Calculated properties

TiVO4 (I-4m2) (+1.2% biaxial strain in the (001) plane) was studied in PBE, where its lattice constant a equals 3.817 Å, its lattice constant c equals 9.404 Å, its theoretical density equals 3.947 g cm⁻³, its mean nearest-neighbor separation equals 1.942 Å, its shortest O–neighbor distance in the first coordination shell equals 1.939 Å and its longest O bond length in the first coordination shell equals 2.009 Å.
Within PET-MAD-S 1.6 (machine-learned potential), InGaP2 (P3m1) (-1% uniaxial strain along [1-100]) is found to have a ΔE vs. the undeformed cell of 0.735 meV/atom and a longitudinal stress in uniaxial tension (+) or compression (−) of -1.025 GPa.
Within PBE, In3GaN3As (P3m1) (-1% biaxial strain in the (11-20) plane) is found to have an atomic volume of 17.6 Å3/atom.
Within HSE06@PBE, HfZr3S8 (P1) (-2.4% uniaxial strain along [100], other dimensions held) is found to have a computed E_g^dir of 1.919 eV.
Experiment gives unstrained Sn (I41/amd) a volume of 27.06 Å³/atom (298 K, diffraction). Within GFN1-xTB (tight binding), beta-Sn (I41/amd) (-3% biaxial strain in the (001) plane) is found to have an atomic volume of 21.1 Å3/atom.
LiAg2Bi (Fm-3m) was studied in PBEsol, where its theoretical density equals 9.102 g cm⁻³, its mean nearest-neighbor separation equals 2.946 Å, its lattice constant a equals 6.804 Å and its ⟨d_NN⟩ (Bi site, 8-fold coordination) equals 2.946 Å.
ZrSiC2 (P63mc) was studied in PBE (remark: without LO-TO splitting), where its highest phonon wavenumber at q = 0 (without LO–TO splitting) equals 809 cm^-1.
Within LDA, HfZrVN3 (P3m1) (remark: doubtful) is found to have a mean density of states in a window of roughly ±0.2 eV centred on E_F of 0.513 states/eV per atom.
Within MACE-MPA-0 (machine-learned potential), Sc2InGaSiO8 (Cm) (remark: without LO-TO splitting) is found to have a highest phonon wavenumber at q = 0 (without LO–TO splitting) of 740 cm^-1.
CdSn5S6 (Pm) was studied in LDA, where its effective mass of electrons equals 0.32 m0.
Within r2SCAN, Ta5NbC2N4 (Cm) (+3% uniaxial strain along [001], other dimensions held) is found to have a mean nearest-neighbor separation of 2.112 Å, a shortest Ta–neighbor distance in the first coordination shell of 2.062 Å and a longest Ta bond length in the first coordination shell of 2.238 Å.
Within PBE, BaLaNi2O6 (P4/mmm) is found to have an incompressibility of 158 GPa.
Within PET-OMat-S (machine-learned potential), Zr5VC4 (P-3m1) is found to have a lowest ω_opt(Γ) (< 0 if imaginary) of -34.01 cm^-1.
Within PBE, EuSrO2 (P2/m) (+1.2% uniaxial strain along [001]) is found to have a lattice constant a of 6.284 Å, a length of lattice vector b of 3.613 Å, a lattice constant c of 8.988 Å, a theoretical density of 6.630 g cm⁻³, a mean nearest-neighbor separation of 2.551 Å and a shortest O–neighbor distance in the first coordination shell of 2.533 Å.
Within r2SCAN, Na8MnO6 (P63cm) is found to have a largest single-site spin moment (m_max) of 2.690 μB.
Within r2SCAN+rVV10, Mo3ZrS8 (P-6m2) (remark: doubtful: it includes the strain energy of another functional's geometry) is found to have a heat of formation of -1.13 eV atom⁻¹.
A 2D slab of indium(II) sulfide (+2.4% biaxial strain in its plane) was studied in PBE+D3, where its ΔE vs. the undeformed cell equals 8.417 meV/atom and its mean in-plane 2D stress (positive = tensile) equals 1.593 N/m.
Experiment gives ZrN (Fm-3m) a C44 of 138 GPa (rock salt), a Poisson's ratio of 0.26 and a Debye temperature of 515 K (B1, calorimetric, computed per mole of metal atoms, not per mole of all atoms, low-temperature specific heat). Within PBE, rock-salt zirconium mononitride (Fm-3m) is found to have a single-crystal elastic constant C44 of 117.0 GPa, a Poisson's ratio ν_H in the Hill approximation of 0.253, an aggregate compressional wave velocity V_P of 7.879 km s⁻¹, a polycrystalline transverse sound velocity of 4.528 km s⁻¹ and a Debye temperature from elastic wave velocities of 651.9 K.
Within PBEsol, InGa2Al2N5 (Cm) is found to have a shortest In–neighbor distance in the first coordination shell of 2.120 Å and a longest In bond length in the first coordination shell of 2.141 Å.
Measurements on TaC (Fm-3m) find a formation enthalpy of -144.1 kJ/mol, or -0.7467 eV/atom (298 K). Within PBE, tantalum monocarbide (P3m1) (remark: doubtful: it includes the strain energy of another functional's geometry) is found to have a heat of formation of -0.09 eV atom⁻¹.
A 2D slab of Sn2SSe3 was studied in HSE06@PBE, where its computed band-gap energy equals 1.42 eV.
Within LDA, a sheet of SnSSe (remark: doubtful) is found to have an effective mass of electrons of 0.32 m0.
Within PBEsol, Mn3Co3GaPb (P4mm) (on the lattice of Mn3Co3GaGe) is found to have a mean density of states in a window of roughly ±0.2 eV centred on E_F of 1.047 states/eV per atom, a spin polarisation in the vicinity of the Fermi level of -8.52 % and a largest single-site spin moment (m_max) of 2.312 μB.
In4AlAs5 (I-4m2) (-2.4% uniaxial strain along [100]) was studied in MACE-MPA-0 (machine-learned potential), where its ΔE vs. the undeformed cell equals 3.326 meV/atom and its longitudinal stress in uniaxial tension (+) or compression (−) equals -1.569 GPa.